First-principles data

According to HSE, a (010) slab of ordered Mg<sub>0.4</sub>Cd<sub>0.6</sub>S<sub>0.4</sub>Se<sub>0.6</sub> in No. 8 (film thickness 6.3 Å) has a calculated lowest direct bandgap of 3.003 eV.
According to HSE, a (010) slab of Mg<sub>2</sub>CdS<sub>3</sub> in No. 43 (film thickness 6.0 Å) has a calculated lowest direct bandgap of 3.707 eV.
At the HSE level, a (010) slab of BeZnS<sub>2</sub> in No. 31 (film thickness 21.7 Å) shows a calculated lowest direct bandgap of 3.976 eV.
According to PBE0@PBE, the (100) surface of HfO2 in P42/nmc (5.3 Å film) (remark: doubtful: the cell's symmetry or starting geometry may have kept it from a lower structure) has a calculated lowest direct bandgap of 4.981 eV. When bulk HfO2 (monoclinic, P21/c) is measured, the smallest direct gap is 5.61 eV (powder, 300 K, diffuse reflectance).
At the HISS level, a (100) slab of MgTiO<sub>3</sub> in No. 2 (film thickness 10.0 Å) shows a calculated lowest direct bandgap of 6.012 eV. As measured, bulk MgTiO3 (R-3) has a band gap of 3.7 eV (298 K).
According to HSE, a two-dimensional structure of Sn<sub>4</sub>PtS<sub>3</sub>Se<sub>7</sub> in No. 8 (1L) has a calculated lowest direct bandgap of 1.675 eV and an orientationally averaged effective hole mass (harmonic average) of 0.496 m0.
According to HSE06+D3(BJ), a two-dimensional structure of Bi<sub>5</sub>SbS<sub>4</sub>Te<sub>5</sub> in No. 8 (1L) has a calculated lowest direct bandgap of 1.692 eV and an orientationally averaged effective hole mass (harmonic average) of 1.136 m0.
According to HSE, a (010) slab of SrAuSbTe<sub>3</sub> in No. 11 (film thickness 8.8 Å) has a calculated lowest direct bandgap of 1.380 eV.
At the HSE06+D3 level, a sheet of La2SeF2Cl2 in R-3m (2 layers) shows a calculated lowest direct bandgap of 3.758 eV and an orientationally averaged effective hole mass (harmonic average) of 0.592 m0.
At the r²SCAN level, the (11-20) surface of YScCu2O4 in P-3m1 (6.7 Å film) shows a calculated lowest direct bandgap of 2.507 eV.
At the PBE0@PBE level, a (001) slab of wolframite-type MgWO<sub>4</sub> (film thickness 7.4 Å) shows a calculated lowest direct bandgap of 5.434 eV. In experiments on bulk MgWO4 (P2/c), the band gap is 4.95 eV (77 K, excitation threshold of thermally stimulated luminescence).
According to HSE, KScSe<sub>2</sub> in No. 164 has a calculated lowest direct bandgap of 2.824 eV.